Calculations on β-gallium monosulfide with PBE+D3(BJ) yield a mean atomic volume of 21.5 Å3/atom. Experimentally, it has a volume of 21.57 Å³/atom (diffraction).
Calculations on rhombohedral WSTe in R3m, #160 with HSE06@PBE yield a calculated bandgap of 0.87 eV.
Calculations on a neutral N vacancy in wurtzite AlN in P63mc (36-atom cell) with HSEsol yield a calculated maximum bandgap in the neighbourhood of the Fermi energy of 3.690 eV and a calculated energy gap between occupied and unoccupied states of 0.000 eV. In experiments on undoped AlN (adamantine, P63mc), the band gap is 6.2 eV (300 K).
Calculations on Hf substituting for Ti in TiCrC2 in R-3m (1 in 7) with r2SCAN (remark: doubtful: the cells may be in different spin or electronic states, so their differences needn't come from the stated change) yield a lattice parameter a of 3.032 Å, a unit-cell edge length c of 14.51 Å and a change in cell volume per atom of 5.476 %.
Calculations on Co_Al in orthorhombic MgInAlO₄ in Imma, #74 (1 of 4 replaced) with SCAN yield a calculated maximum bandgap in the neighbourhood of the Fermi energy of 2.340 eV and a calculated energy gap between occupied and unoccupied states of 2.340 eV.
Calculations on a (112̄0) slab of rhombohedral ordered Cd₀.₅Zn₀.₅O in R3m, #160 (5.1 Å thick film) with PBE yield an average nearest-neighbour interatomic distance of 1.972 Å, a film thickness t from the outermost nuclear positions of 3.663 Å and a shortest nearest-neighbor distance of 1.875 Å.
With PBE+D3(BJ), we obtain for Cl substituting for S (site 4 of 5) in Nb4S5Se3 in P3m1 (6.67% Cl) (remark: doubtful: the average over energy may be far from the value at the Fermi level itself, and can even change the other way) a density of states N(E) averaged over approximately EF ± 0.4 eV of 0.673 states/eV per atom.
With SevenNet-0 (machine-learned potential), we obtain for Cl substituting for O in a sheet of YOI (1 in 8) a substitution energy E_sub of 4.23 eV.
Calculations on a (010) slab of monoclinic ordered Cd₀.₄Hg₀.₆Se₀.₄Te₀.₆ in Cm, #8 (6.9 Å thick film) with PBE yield an IP of 5.21 eV.
With PBEsol, we obtain for Zr_Sc in orthorhombic ScTaB₄ in Pmmm, #47 (1 of 4 replaced) a density of states N(E) averaged over approximately EF ± 0.4 eV of 0.142 states/eV per atom.
Calculations on N substituting for S (site 4 of 4) in MoSTe in P3m1 (25% N) with PBE (remark: doubtful) yield a M_tot per cell of 0.271 Bohr magnetons and a largest single-site spin moment (m_max) of 0.084 Bohr magnetons.
With PBEsol, we obtain for the (111) surface of cubic SrF2 in Fm-3m (13.5 Å film) a conduction band minimum below the vacuum level of 1.40 eV.
Calculations on a (112̄0) slab of rhombohedral TiAlO₃ in R3c, #161 (9.9 Å thick film) with PBEsol yield a density of states N(E) averaged over approximately EF ± 0.2 eV of 0.399 states/eV per atom, a spin polarisation of the electronic states near the Fermi level of 99.77 % and a largest single-site spin moment (m_max) of 0.751 Bohr magnetons.
Calculations on a (010) slab of demicheleite-(I) (bismuth thioiodide) (8.3 Å thick film) with PET-MAD-S 1.6 (machine-learned potential) yield a surface energy per unit area of 0.28 J/m^2.
With PET-OMAD-S (machine-learned potential), we obtain for orthorhombic PdPtSn₈ in C222, #21 a bulk modulus B of 65 GPa.
Calculations on 8H-zinc(II) sulfide with PBEsol yield a lattice parameter a of 3.788 Å and a unit-cell edge length c of 24.77 Å. In the lab, it shows a = 3.82, c = 24.96 Å (8H).
Calculations on Au substituting for Ru (next to 3 Cu, 3 Mo and 6 Ru) in MoRu3Cu2 in P-6m2 (16.7% Au) with r2SCAN yield a lattice parameter a of 2.722 Å, a unit-cell edge length c of 12.95 Å, a mean dopant–neighbour distance over the 12 closest atoms of 2.785 Å and a change in cell volume per atom of 2.359 %.
Calculations on orthorhombic W₃Re in Immm, #71 with MACE-MPA-0 (machine-learned potential) yield a ΔEf of 0.05 eV atom⁻¹.
Calculations on Sn_As (site 5 of 5) in trigonal Ga₃Al₃PAs₅ in P3m1, #156 (20% Sn doping) with PBE yield a lattice parameter a of 4.029 Å, a unit-cell edge length c of 20.57 Å, a mean dopant–neighbour distance over the 4 closest atoms of 2.703 Å and a change in cell volume per atom of 4.017 %.
Calculations on rhombohedral ordered Hg₀.₅Zn₀.₅Se₀.₅Te₀.₂₅S₀.₂₅ in R3m, #160 with LDA (remark: doubtful: the k-mesh, or the interpolation on it, may be too coarse) yield a polycrystalline transverse sound velocity of 1.260 km s⁻¹ and an elastic Debye temperature θD of 145.6 K.
With optB88-vdW, we obtain for the (010) surface of YScInN3 in Imm2 (7.0 Å film) a conduction band minimum below the vacuum level of 2.92 eV.
With r2SCAN, we obtain for P substituting for C (site 3 of 6) in HfSiC2 in P3m1 (5.56% P) (remark: doubtful) a calculated maximum bandgap in the neighbourhood of the Fermi energy of 1.071 eV.
Calculations on periclase (magnesium monoxide) with rSCAN (remark: doubtful: it includes the strain energy of another functional's geometry) yield a ΔEf of -3.06 eV atom⁻¹. In experiments on it, the formation enthalpy is -601.6 kJ/mol.
Calculations on a (110) slab of tetragonal Hf₂Pd in I4/mmm, #139 (4.6 Å thick film) with PBEsol yield an average nearest-neighbour interatomic distance of 2.679 Å, a film thickness t from the outermost nuclear positions of 2.200 Å and a shortest nearest-neighbor distance of 2.679 Å.
Calculations on marcasite-type ruthenium diphosphide with optB88-vdW yield a calculated maximum bandgap in the neighbourhood of the Fermi energy of 0.487 eV and a calculated energy gap between occupied and unoccupied states of 0.487 eV. As measured, it has an optical gap of 0.8 eV (300 K, direct).
Calculations on Co2Pd in P-3m1 with PBEsol yield a density of states N(E) averaged over approximately EF ± 0.2 eV of 0.829 states/eV per atom, an average vF of 3.884 10⁵ m/s, a spin polarisation of the electronic states near the Fermi level of -59.19 % and a largest single-site spin moment (m_max) of 1.739 Bohr magnetons.
With r2SCAN, we obtain for Te_S (8-fold site) in tetragonal RbCu₄S₃ in P4/mmm, #123 (1 of 12 replaced) (remark: doubtful: it includes the strain energy of another functional's geometry) a substitution energy E_sub of 0.62 eV.
With r2SCAN, we obtain for the (100) surface of rutile HfO2 in P42/mnm (12.0 Å film) a surface energy per unit area of 1.54 J/m^2.
Calculations on a (010) slab of orthorhombic HfZr₂Ni₃Al₃ in Amm2, #38 (17.7 Å thick film) with PBE (remark: doubtful: it includes the strain energy of another functional's geometry) yield a surface energy per unit area of 2.08 J/m^2.
Calculations on As_Fe× in tetragonal strontium iron arsenide in I4/mmm, #139 (supercell size: 25 atoms) with PBE (remark: doubtful) yield an average outward breathing displacement of the defect's nearest neighbours of 0.321 Å and a largest atomic shift in the host crystal of 0.333 Å.
With PBEsol, we obtain for rhombohedral YLuAl₂O₆ in R32, #155 a mean atomic volume of 9.9 Å3/atom.
With PBE, we obtain for the (100) surface of BaTe3 in P-421m (11.9 Å film) an IP of 4.16 eV.